PBE predicts that the (11-20) facet of InGaPSb (space group P3m1) (4.3 Å thick) has an ionization energy of 5.23 eV.
r²SCAN+D4 predicts that a 2D slab of Sb4SSe2Te3 (space group Cm) (3-layer) (remark: doubtful) has an ionization energy of 5.18 eV.
r²SCAN+D3(BJ)-ATM predicts that the (10-11) facet of CaAl2Si2-type BaCd2As2 (13.9 Å thick) has an ionization energy of 4.49 eV.
HSE06@PBE predicts that the (10-11) facet of corundum-type Ga2O3 (4.2 Å thick) has an ionization energy of 8.44 eV.
PBE predicts that the (010) facet of InGaAs2 (space group Cm) (6.2 Å thick) has an ionization energy of 4.88 eV.
PBEsol predicts that the (11-20) facet of Y2CH2 (space group P-3m1) (3.6 Å thick) has an ionization energy of 2.63 eV.
PBEsol predicts that the (11-20) facet of wurtzite SiC (10.8 Å layer with hydrogen surface passivation) has an ionization energy of 5.02 eV.
LDA gives a 2D slab of Ge2NBr (space group Pmn21) (2-layer) an ionization energy of 5.35 eV.
PBE+D3(BJ) gives a sheet of WMoS4 (space group Cm) (2 layers) (remark: doubtful) an ionization energy of 5.29 eV.
PBE predicts that a 2D slab of Hf3SeS5 has an ionization energy of 6.22 eV.
HSE06@PBE predicts that the (11-20) facet of ZnSiN2 (space group R3m) (6.2 Å thick) has an ionization energy of 6.63 eV.
r²SCAN predicts that the (100) facet of HfZrO4 (space group P21) (15.3 Å thick) has an ionization energy of 7.53 eV.
HSE06@PBE gives the (11-20) surface of Li2NbBiO6 (space group R-3) (7.8 Å film) an ionization energy of 8.34 eV.
HSE06@PBE predicts that a sheet of InGaSe2 (space group R3m) (2 layers) (remark: doubtful) has an ionization energy of 6.08 eV.
vdW-DF-cx gives a sheet of Hf2SeS3 an ionization energy of 6.15 eV.
r²SCAN gives the (010) facet of RuAs4 (space group P21/c) (10.2 Å thick) an ionization energy of 4.95 eV.
r²SCAN predicts that the (100) facet of Sn2SSe (space group Pmn21) (8.2 Å thick) has an ionization energy of 5.26 eV.
HSE06 gives the (11-20) facet of MgHgZnTe3 (space group P3m1) (11.2 Å thick) an ionization energy of 5.68 eV.
HSE06@PBE predicts that the (001) facet of B1 CsI (15.3 Å thick) has an ionization energy of 6.13 eV. As measured, CsI (Pm-3m) has an ionisation energy of 6.4 eV (photoemission threshold).
WC gives the (11-20) facet of Pb2TeS (space group R-3m) (8.9 Å thick) an ionization energy of 4.80 eV.
PBE predicts that the (001) surface of rutile TiO2 (space group P42/mnm) (4.4 Å film) has an ionization energy of 5.26 eV. Experiment gives the (001) surface of TiO2 (P42/mnm) an ionisation energy of 7.36 eV (single crystal, (001) face, photoelectron spectroscopy).
HSE06@PBE gives the (010) surface of PtPdSe4 (space group P21/c) (5.9 Å film) an ionization energy of 5.80 eV.
PBEsol gives the (11-20) facet of InBP2 (space group R3m) (3.6 Å thick) an ionization energy of 5.42 eV.
rev-vdW-DF2 gives a sheet of SnGeS2 (space group Pmc21) (4 layers) (remark: doubtful) an ionization energy of 3.75 eV.